Calculated properties

GaAlO3 [R32], +1.2% uniaxial strain along [0001]
functional: HSE06@PBE
theoretical lowest direct band-gap energy E_dir: 5.486 eV
experimental value: GaAlO3 (alloy, R-3c): band gap = 6.45 eV (film, XPS energy-loss onset)

β-SnSe [Cmcm], +1.6% uniaxial strain along [001]
functional: HSE06@PBE
remark: doubtful
theoretical lowest direct band-gap energy E_dir: 0.736 eV
experimental value: unstrained SnSe (orthorhombic, Pnma): smallest direct gap = 1.2 eV (300 K)